DFT results

1. tetragonal Cu3PdPt2 in P4/mmm: r²SCAN a-axis length 2.752 Å, c-axis lattice parameter 10.62 Å, crystal density 14.19 g/cm³, average nearest-neighbor distance 2.628 Å, minimum distance between any two atoms 2.624 Å
2. Hf5ZrN6 in R32: r²SCAN a-axis length 5.457 Å, c-axis lattice parameter 16.31 Å
3. beta-MoMgO4 in C2/m, substitutional hafnium on the molybdenum site (HfMo) (site 1 of 2), 1 of 4 replaced: PBEsol a-axis length 10.39 Å, lattice parameter b 9.210 Å, c-axis lattice parameter 7.291 Å, average of the 4 shortest interatomic distances from the doping site 1.963 Å, relative change in volume per atom 1.816 %
4. InGeS3, substitutional tellurium on the sulfur site (TeS) in a sheet, x_Te = 16.7%: HSE06 a-axis length 6.425 Å, thickness between the outermost atoms 3.696 Å, average distance from the dopant site to its nearest neighbor 2.537 Å, relative change in area per atom 4.363 %
5. trigonal Ru2SrO6 in P-31m: r²SCAN a-axis length 5.266 Å, c-axis lattice parameter 5.117 Å, crystal density 5.212 g/cm³, average nearest-neighbor distance 1.999 Å, average distance from Ru to its 6 nearest neighbors 1.932 Å [experiment: a = 5.204, c = 5.234 Å (295 K, X-ray powder diffraction)]
6. YInSeS2 in Cm: HSE06+D3 a-axis length 6.999 Å, lattice parameter b 4.039 Å, c-axis lattice parameter 9.392 Å, crystal density 4.339 g/cm³, average nearest-neighbor distance 2.569 Å, mean nearest-neighbor distance d_NN(Se) 2.750 Å
7. tetra-auricupride (CuAu), substitutional silver on the gold site (AgAu), x_Ag = 6.25%: r²SCAN a-axis length 2.869 Å, c-axis lattice parameter 3.526 Å, average of the 12 shortest interatomic distances from the doping site 2.751 Å, relative change in volume per atom -0.117 %
8. Cu5Al in P3m1, Zn substituting for Al (site 1 of 2), 16.7% Zn: r²SCAN a-axis length 2.602 Å, c-axis lattice parameter 24.63 Å, average of the 12 shortest interatomic distances from the doping site 2.587 Å, relative change in volume per atom -0.312 %